Calculations on a (10-1)-oriented surface of RbSbBrF3 (space group #2) with r²SCAN+rVV10 yield a surface energy σ of 0.27 J m-2. With r²SCAN+U, we obtain for β-manganese dioxide a net magnetic moment μ of 0.00 μB/atom. Calculations on a (10-10)-oriented surface of KLi2P (space group #191) with DFT (r2SCAN) yield an IP of 2.63 eV. With r²SCAN+U, we obtain for PdCrSbO6 (space group #102) a ΔHf of -1.51 eV atom⁻¹. With DFT (r2SCAN), we obtain for TiSn4O10 (space group P42/mnm) (temperature: 300) a lattice thermal conductivity along [001] at 300 K obtained by solving the BTE with r2SCAN force constants of 21.64 W m⁻¹ K⁻¹. Calculations on Ru5Rh4 (space group #139) with r²SCAN+rVV10 yield a density of 12.54 g/cm³, a ΔE vs. competing phases of 35 meV atom⁻¹, a crystal binding energy relative to isolated atoms of 6.27 eV atom⁻¹ and a DOS at the Fermi level of 0.86 per eV per atom. Calculations on Hf2NbSi2 (space group #127) with DFT (r2SCAN) yield a mean atomic volume of 17.2 A^3/atom. With DFT (r2SCAN), we obtain for Cu2BeSiS4 (space group #121) a density of 3.66 g/cm³, a ΔE vs. competing phases of 35 meV atom⁻¹ and a crystal binding energy relative to isolated atoms of 4.21 eV atom⁻¹. Calculations on Ta2MnFe3 (space group #194) with DFT (r2SCAN) yield an incompressibility of 182 GPa. With DFT (r2SCAN), we obtain for a (10-10)-oriented surface of Sr3Ga3Ge2TaO14 (space group #150) a surface energy σ of 0.99 J m-2. With DFT (PBEsol), we obtain for Nb3Ge2 (space group P4/mbm) a smallest principal value of the phonon-limited resistivity tensor at 300 K of 46.01 uOhm cm, a maximum-to-minimum directional resistivity ratio of 2.17, a resistivity due to phonon scattering at 77 K, calculated with Ziman's formula of 8.84 uOhm cm, a phonon-limited TCR at 300 K of 0.362 % per K, a Drude relaxation time at 300 K of 5.9 fs and a DFT-PBEsol intraband plasma frequency of 3.84 eV. Calculations on MnCoP (space group #62) with DFT (r2SCAN) yield an ωp,mid/ωp,max (principal values) of 0.97, a solar absorption efficiency of a flat surface of 46 %, a luminous transmittance in daylight (10 nm film) of 21 %, a plasmonic FOM (−Re ε/Im ε) at 633 nm of 0.00, an optical reflectance for 633 nm light of 51 % and a reflectance contrast between polarisations at 633 nm of 15 points. Calculations on platinum digermanide (space group #58) with DFT (r2SCAN) yield a mean atomic volume of 17.7 A^3/atom. Measurements on it find a volume of 17.39 Å³/atom (diffraction). With Boltzmann equation in r²SCAN, we obtain for SrCa5O6 (space group #12) a ratio of largest to smallest principal lattice thermal conductivity at 300 K from the phonon Boltzmann equation at the r²SCAN level of 1.15, a lattice contribution to the thermal conductivity along the least conducting axis at 300 K, calculated by solving the BTE with the r²SCAN functional of 8.27 W m⁻¹ K⁻¹, a mean phonon Γ/ω (r2SCAN, 300 K) of 1.9 % and an isotropic average of the lattice thermal conductivity tensor at 300 K (Boltzmann transport, r2SCAN meta-GGA) of 8.91 W m⁻¹ K⁻¹. With Boltzmann equation in r²SCAN, we obtain for Ag2CdGeTe4 (space group #82) an off-diagonal share of the lattice thermal conductivity at 300 K from r2SCAN Boltzmann transport of 8.19 %, a ratio of the largest to the smallest principal lattice thermal conductivity at 300 K calculated with r2SCAN of 1.01, a smallest principal value of the lattice thermal conductivity tensor at 300 K calculated with the r²SCAN functional of 1.07 W m⁻¹ K⁻¹, a mean phonon Γ/ω (r2SCAN, 300 K) of 5.0 % and an isotropic average of the lattice thermal conductivity tensor at 300 K (Boltzmann transport, r2SCAN meta-GGA) of 1.08 W m⁻¹ K⁻¹. Calculations on Cu2CdSiTe2Se2 (space group C2) with DFT (r2SCAN) yield a ΔHf of -0.34 eV atom⁻¹. Calculations on BaInSn (space group #156) with DFT (r2SCAN) yield a ΔHf of -0.67 eV atom⁻¹. With r²SCAN+rVV10, we obtain for a (10-17)-oriented surface of RbBiS2 (space group #166) a surface energy σ of 0.43 J m-2. With HSE06+D3, we obtain for SnClF (space group Pnma) a mean atomic volume of 22.0 A^3/atom. When SnClF (Pnma) is measured, the volume is 22.59 Å³/atom (diffraction). With rev-vdW-DF2, we obtain for Sr2O(CN2) (space group #166) a density of 3.81 g/cm³ and a ΔE vs. competing phases of 24 meV atom⁻¹. With r²SCAN with the gap of HSE06, with independent particles, we obtain for CuAlBr4 (space group P-42c) an imaginary refractive index k of the film at 193 nm of 0.26 and a n_film(193 nm) of 2.06. Calculations on Sc3As2S (space group #71) with Meep, on r²SCAN+rVV10 yield a WGP ER (λ = 365 nm) of 25.3 dB and a wire-grid polarizer transmittance at 365 nm of 66 %. Calculations on MgMnP2O7 (space group #5) (temperature: 300, mass of: Mg, mass: 300.0) with Boltzmann equation in r²SCAN+U, with Mg's mass set to 300 (remark: without scattering by spins) yield a b-axis lattice thermal conductivity κl at T = 300 K from Boltzmann transport theory in r2SCAN+U, with one element assigned a different mass of 1.20 W m⁻¹ K⁻¹ and a phonon thermal conductivity in the c direction at 300 K from the BTE with r2SCAN+U force constants and an artificial mass for one element of 1.68 W m⁻¹ K⁻¹. Calculations on Y9Mg4Co (space group #194) with DFT (r2SCAN) yield a mean atomic volume of 28.3 A^3/atom. With derived from AMSET without the carriers' screening of phonons (r²SCAN's bands fitted to HSE06's, with spin-orbit coupling), and from the phonons' Boltzmann equation (r²SCAN+rVV10), we obtain for Ag2In2SeS3 (space group #5) a maximum n-type thermoelectric figure of merit at 600 K (κL scaled from 300 K) of 0.65. With AMSET without the carriers' screening of phonons (r²SCAN's bands fitted to HSE06's, with spin-orbit coupling), we obtain for SbS2 (space group #12) a polar optical phonon (POP) fraction of intrinsic hole scattering at 600 K of 97 %, a p-type power factor anisotropy at 600 K (AMSET, best-axis peak over worst-axis value at the same doping) of 10.5, a maximum p-type power factor along the best axis at 600 K from AMSET of 17.1 μW/(cm K²), an electrical conductivity σ computed with AMSET for 10¹⁹ cm⁻³ hole doping at 600 K of 22 S/cm and a hole drift mobility μ computed using AMSET at a carrier density of 10¹⁹ cm⁻³ and 600 K of 14 cm² V⁻¹ s⁻¹. With hybrid DFT (HSE06), we obtain for Cu2Ga2SeS3 (space group #5) a calculated minimum direct energy gap of 1.94 eV. Experimentally, CuGaS1.5Se0.5 (alloy, I-42d) has an optical gap of 2.14 eV (absorption). Calculations on SrHg3 (space group #194) with r²SCAN, intrinsic part, bands filled at 300 K yield an unconventional spin Hall conductivity (r²SCAN, spin polarisation along the spin flow) of 82 ħ/e S/cm and an intrinsic spin Hall conductivity calculated with r²SCAN of 563 ħ/e S/cm. With r²SCAN+rVV10, we obtain for Al2SbAs (space group #115) a density of 4.03 g/cm³, a ΔE vs. competing phases of 37 meV atom⁻¹ and a crystal binding energy relative to isolated atoms of 3.72 eV atom⁻¹. With DFT (PBEsol), we obtain for barium antimonate (space group #162) (temperature: 300) a κL in the highest-conductivity direction (BTE, PBEsol, 300 K) of 8.98 W m⁻¹ K⁻¹, a κl,avg (300 K, isotopically pure, BTE, PBEsol) of 7.22 W m⁻¹ K⁻¹, a relative contribution of four-phonon processes to the scattering of heat-carrying modes at 300 K, from the Boltzmann transport equation with the PBEsol functional of 6.7 %, a Λ50 (PBEsol phonon BTE, 300 K) of 22.4 nm, a κL along a at 300 K (PBEsol, phonon BTE) of 8.98 W m⁻¹ K⁻¹ and a PBEsol phonon thermal conductivity in the b direction at 300 K from Boltzmann transport theory of 8.98 W m⁻¹ K⁻¹. With r²SCAN+U, we obtain for TiV2O4 (space group #227) a ΔHf of -2.69 eV atom⁻¹. With DFT (r2SCAN), we obtain for LuMoO4 (space group C2/c) a phonon mean free path at which the normalized cumulative κL reaches 0.5 (BTE with r2SCAN, T = 300 K) of 34.1 nm and a Γ_4ph/Γ_total of heat-carrying phonons at 300 K (r2SCAN, BTE) of 3.8 %.